Simulation summary

Formula & Symmetry & System & Theory & Remark & Phonon-limited basal-plane resistivity at room temperature [micro-ohm cm] & c-axis resistivity due to electron-phonon scattering at room temperature [micro-ohm cm] & λ & 300 K electron mean free path [nm] & expt. \\
\hline
Al & Fm-3m & (111) biaxial strain, ε = -0.8% & DFT (r2SCAN) & - & 2.046 & 1.981 & 0.357 & 28.72 & unstrained Al (Fm-3m): electron–phonon coupling constant = 0.39 (by McMillan's formula, from superconducting Tc); unstrained Al (fcc, Fm-3m): resistivity = 2.7 μΩ cm (298 K), resistivity = 2.82 μΩ cm (293 K) \\
Ta & Im-3m & +1% biaxial strain in the (001) plane, other dimensions held & DFT (r2SCAN) & - & 15.76 & 15.46 & 1.062 & 3.147 & unstrained Ta (Im-3m): resistivity = 12.45 μΩ cm (293 K), electron–phonon coupling constant = 0.68 (tunnelling); unstrained Ta (bcc, Im-3m): resistivity = 12.45 μΩ cm (298 K) \\
NaTl-type LiAl & - & (001) biaxial strain, ε = -2% & DFT (r2SCAN) & - & 36.05 & 30.36 & 0.222 & 15.19 & unstrained LiAl (NaTl type, Fd-3m): resistivity = 10 μΩ cm (approximate value) \\
hcp Mg & P63/mmc & +1.5% biaxial strain in the (0001) plane & DFT (r2SCAN) & - & 4.519 & 4.155 & 0.242 & 25.64 & unstrained Mg (P63/mmc): resistivity = 3.94 μΩ cm (single crystal, along c, 300 K), electron–phonon coupling constant = 0.35; unstrained Mg (hexagonal, P63/mmc): resistivity = 4.5 μΩ cm (single crystal, in the basal plane, 298 K) \\
hexagonal close-packed Zn & - & - & DFT (r2SCAN) & - & 5.859 & 7.057 & 0.452 & 16.23 & resistivity = 5.9 μΩ cm (hexagonal, single crystal, in the basal plane, 298 K), resistivity = 6 μΩ cm (along c, heading says room temperature, text says near 0 C), electron–phonon coupling constant = 0.38 (by McMillan's formula, from Tc and Debye temperature, mu* = 0.1) \\
AlB2-type ScB2 & P6/mmm & - & DFT-PBEsol & - & 7.458 & 8.712 & 0.303 & 13.80 & resistivity = 15 μΩ cm (295 K), resistivity = 55 μΩ cm (293 K, approximate, read from a figure) \\
As1 C1 Mo1 Ta1 & P3m1 & - & DFT (r2SCAN) & - & 85.16 & 62.17 & 0.491 & 4.505 & - \\
MoWC2 & P-3m1 & - & DFT-PBEsol & - & 24.45 & 23.82 & 0.432 & 6.523 & - \\
H-phase Ti$_2$AlC & - & (0001) biaxial strain, ε = +3% & DFT-PBEsol & - & 9.640 & 37.43 & 0.162 & 14.46 & unstrained Ti2AlC (P63/mmc): resistivity = 36 μΩ cm (295 K), resistivity = 22.7 μΩ cm (ceramic) \\
rock-salt YAs & Fm-3m & (001) biaxial strain, ε = -3% & DFT (r2SCAN) & doubtful & 23.09 & 29.56 & 0.091 & 34.04 & - \\
Ag1 Al3 & I4/mmm & - & DFT-PBEsol & - & 6.167 & 6.884 & 0.538 & 10.94 & - \\
Ba1 P2 Ru2 & I4/mmm & - & DFT-PBEsol & - & 18.46 & 23.31 & 0.208 & 12.32 & - \\